First-principles data

Fe2Co3Ni3 in P4mm by PBE => mean density of states in a window of roughly ±0.2 eV centred on EF 0.790 states/eV per atom, DOS spin polarization near EF -60.13 %, largest single-site spin moment (m_max) 2.742 μ_B
CsSnIBr2 in P4/mmm, +2% uniaxial strain along [110], other dimensions held by r2SCAN => strain energy 1.682 meV/atom, uniaxial stress σ (positive in tension) 0.671 GPa
CsGaOSe in Pmm2, no. 25 by PBEsol => lattice constant a 3.405 Å, cell length b 4.038 Å, lattice parameter c 7.262 Å, density 4.949 g/cm³, mean nearest-neighbour distance 2.287 Å, shortest Se–X distance (X in the first shell) 2.429 Å
2H-gallium arsenide by bond-order (force field) => polycrystalline shear modulus in the Voigt-Reuss-Hill approximation 40.87 GPa, isotropic Young's modulus in the Voigt–Reuss–Hill (VRH) scheme 103.8 GPa, elastic constant C11 132.2 GPa, elastic constant C12 50.07 GPa, elastic constant C13 43.27 GPa, elastic constant C33 139.1 GPa [lab value: GaAs (F-43m): shear modulus = 46.6 GPa, Young's modulus = 116 GPa]
manganese sulfide in P6₃/mmc, no. 194 by CHGNet 0.3.0 (machine-learned potential) (remark: not the ground state) => V/N 17.2 Å³/atom [lab value: MnS (F-43m): volume = 21.95 Å³/atom (diffraction)]
KYS₂ in R3̄m, no. 166, -1.5% biaxial strain parallel to (0001) by LDA => calculated Eg (direct) 2.747 eV
In₂Al₄AsPSb₄ in P3m1, no. 156, with the lattice vectors of Ga₂Al₄AsPSb₄ by PBEsol+D3(BJ) => calculated band gap 0.00 eV
ScBi₂TiO₆ in R3, no. 146 by PET-OMat-S (machine-learned potential) => V/N 13.3 Å³/atom
Sc₅AlN₆ in C2/m, no. 12 by HSE06 => calculated band gap 1.19 eV
Mn₂SeTe in P2/m, no. 10, +1.5% [001] uniaxial strain by PBE => magnetic moment 0.00 μ_B/atom
La₃NbO₇ in Cmcm, no. 63 by PBE => V/N 15.2 Å³/atom [lab value: volume = 15.01 Å³/atom (diffraction)]
SnGeS₂ in Pmn2₁, no. 31, [001], [010] shear strain component = +4.5% by rev-vdW-DF2 => hole effective mass (harmonic mean over directions) 0.349 mₑ, strain energy 3.428 meV/atom, shear stress τ 1.069 GPa
Si₅C₇ in Cm, no. 8, +0.5% biaxial strain parallel to (010) by SevenNet-l3i5 (machine-learned potential) => V/N 11.0 Å³/atom
BeAl in P6̄m2, no. 187, P = 2 GPa by LDA => relative change in volume ΔV/V0 -1.924 %
In₅N₂P₃ in Imm2, no. 44, -2.25% [100] uniaxial strain by MACE-MPA-0 (machine-learned potential) => V/N 21.5 Å³/atom
FePtNi₄ in P3m1, no. 156, -1% biaxial strain parallel to (0001) by PBEsol => magnetic moment 0.87 μ_B/atom